Calculated properties

Ti3Al (Pmmn) | PBEsol | ΔEf: -0.27 eV per atom [measured: Ti3Al (P63/mmc): formation enthalpy -100 kJ/mol]
NiFe3Mn8As4 (P-43m) | PET-OMat-S (machine-learned potential) | ΔEf: -0.08 eV per atom
ScTiNi (P-62m) | PBEsol | ΔEf: -0.33 eV per atom
TaTe3 (P21/m) | LDA | ΔEf: -0.25 eV per atom
Sn4Rh (Ccce) | MS-PBEl (remark: doubtful: it includes the strain energy of another functional's geometry) | ΔEf: -0.32 eV per atom
Zn6InGa8 (R-3) | LDA (remark: doubtful: it includes the strain energy of another functional's geometry) | ΔEf: 0.12 eV per atom
Lu3YLa2O9 (P3m1) | rev-vdW-DF2 (remark: doubtful: it includes the strain energy of another functional's geometry) | ΔEf: -3.66 eV per atom
NiAl3Te4Br4 (P1) | r2SCAN+D3(BJ) (remark: doubtful: it includes the strain energy of another functional's geometry) | ΔEf: -0.75 eV per atom
Ge2S3Se (Cm) | PET-OMat-S+D3(BJ) (machine-learned potential) | ΔEf: -0.34 eV per atom
MgZr3Sc3Sn (Pm) | AM05 (remark: doubtful: it includes the strain energy of another functional's geometry) | ΔEf: -0.18 eV per atom
Ba2SeH2 (P-3m1) | r²SCAN | ΔEf: -1.31 eV per atom
ordered Cd0.125Hg0.125Zn0.75Te (Cm) | r2SCAN+D3(BJ) (remark: doubtful: it includes the strain energy of another functional's geometry) | ΔEf: -0.46 eV per atom
InTl4I5 (Immm) | PET-OMAD-S (machine-learned potential) | ΔEf: -0.67 eV per atom
CuPdSrGe2 (I-4m2) | r²SCAN | ΔEf: -0.56 eV per atom
Zn5Zr4Ca (P4/mmm) | r2SCAN+D3(BJ) | ΔEf: -0.29 eV per atom
Co2Mn3Te6 (R-3) | TM (remark: doubtful: it includes the strain energy of another functional's geometry) | ΔEf: -0.18 eV per atom
ZnMg5 (P-6m2) | PET-OMat-S (machine-learned potential) | ΔEf: 0.00 eV per atom
Bi2NiF8 (C2/m), two-dimensional structure, thickness 1 layer | rVV10 (remark: not the ground state) | ΔEf: -2.21 eV per atom
Cu2Pt3Fe (Cmmm) | PET-OMat-S (machine-learned potential) | ΔEf: -0.19 eV per atom
Pd2ScLa (P4/mmm) | r2SCAN+SOC | ΔEf: -0.82 eV per atom
InGa3As4 (Amm2) | mBEEF (remark: doubtful: it includes the strain energy of another functional's geometry) | ΔEf: -0.31 eV per atom
Ta2TlRb3S2Br10 (Pmm2) | vdW-DF3-opt2 (remark: doubtful: it includes the strain energy of another functional's geometry) | ΔEf: -1.47 eV per atom
Cr3Si-type NiV3 | PET-OMat-S (machine-learned potential) | ΔEf: -0.16 eV per atom
ordered SrSn0.75Si0.125Ge0.125 (Fmm2) | LDA (remark: doubtful: it includes the strain energy of another functional's geometry) | ΔEf: -0.75 eV per atom